- VFeCoRh (Pmmm): r²SCAN (remark: doubtful) Poisson's ratio (Hill average) 0.302, longitudinal speed of sound in a polycrystal 5.850 km/s, transverse speed of sound in a polycrystal 3.114 km/s, elastic Debye temperature 446.7 K
- alpha-nitrogen (Pa-3, #205), strained +0.75% in shear between [001] and [110]: rev-vdW-DF2 calculated band gap 7.09 eV [measured: N2 (Pa-3): optical gap 8.5 eV (film, 6 K, VUV absorption)]
- MnCo5 (Cmmm): r²SCAN (remark: doubtful: it includes the strain energy of another functional's geometry) formation energy 0.01 eV/atom
- CeWO$_{4}$ (cerium tungsten oxide) (C2/c, #15): GGA-PBEsol volume 12.7 Å³/atom
- intermetallic MnOs$_{6}$Ga (P-6m2, #187), at the lattice parameters of MnNi$_{6}$Ga: LDA density of states within about 0.2 eV of the Fermi level 0.741 states/eV per atom
- Pt₃TeSSe₄ (P3m1, trigonal): LDA (remark: doubtful: it relaxed to a cell whose proportions differ from the given one's by over 8%) calculated band gap 0.00 eV
- CdSb2 (P-3m1): WC density of states within about 0.2 eV of the Fermi level 0.422 states/eV per atom, mean Fermi velocity 8.890 10⁵ m/s
- RbBrCl2 (R-3m), +1% biaxial strain in the (0001) plane: HSE volume 32.7 Å³/atom
- UFe₃B₂ (P6/mmm, hexagonal): r²SCAN volume 10.4 Å³/atom [measured: volume 11.04 Å³/atom (diffraction)]
- SrZn$_{4}$Ge$_{3}$ (strontium zinc germanide) (P4/mmm, #123): HSE elastic constant C33 99.86 GPa, elastic constant C44 44.33 GPa, Poisson's ratio (Hill average) 0.273, longitudinal speed of sound in a polycrystal 4.249 km/s, transverse speed of sound in a polycrystal 2.375 km/s, elastic Debye temperature 291.6 K
- PbHgSeTe (P3m1, #156), at the lattice parameters of CdHgSeTe: HSE calculated smallest direct gap 0.612 eV
- MgMn$_{2}$Hg$_{2}$Te$_{5}$ (magnesium manganese mercury telluride) (Imm2, #44): PET-OMat-S (machine-learned potential) (remark: without LO-TO splitting) highest zone-center phonon 255 cm-1
- Rb$_{2}$NiF$_{5}$ (rubidium nickel fluoride) (P4/mmm, #123), spin-paired calculation: GGA-PBEsol volume 17.7 Å³/atom
- HfZr2Ru4Ge4 (Immm): GGA-PBEsol density of states within about 0.4 eV of the Fermi level 0.663 states/eV per atom, shear modulus (Hill average) 73.69 GPa, Young's modulus (Hill average) 196.4 GPa, Poisson's ratio (Hill average) 0.333, longitudinal speed of sound in a polycrystal 5.458 km/s, transverse speed of sound in a polycrystal 2.734 km/s
- Zr$_{2}$Sn$_{3}$Se$_{10}$ (zirconium tin selenide) (C2/m, #12), -0.8% [010] uniaxial strain: r²SCAN+D3(BJ) volume 26.1 Å³/atom
- intermetallic MoIr$_{2}$Co (Cmcm, #63): r²SCAN volume 13.5 Å³/atom
- CsMg$_{4}$SbAs$_{2}$ (P4/mmm, #123): GGA-PBEsol elastic Debye temperature 227.1 K
- Ga$_{2}$SSe$_{2}$ (Immm, #71): r²SCAN formation energy -0.45 eV/atom
- intermetallic Cd$_{4}$Cu$_{3}$ (I4/mmm, #139): GGA-PBEsol (remark: without LO-TO splitting) highest zone-center phonon 202 cm-1
- NaIn$_{4}$I$_{5}$ (sodium indium iodide) (R-3m, #166), +3.6% equibiaxial strain in (0001), other strain components zero: PBE0 calculated band gap 2.94 eV
- SnPSe (Immm): MS0 (remark: doubtful: it includes the strain energy of another functional's geometry) formation energy 0.15 eV/atom
- calcium peroxide (I4$_{1}$/amd, #141): MACE-MPA-0 (machine-learned potential) volume 16.6 Å³/atom
- Ti2InAl (P4/mmm): HSE bulk modulus 115 GPa
- intermetallic Au$_{4}$MnGa (Cmmm, #65): GGA-PBEsol formation energy -0.10 eV/atom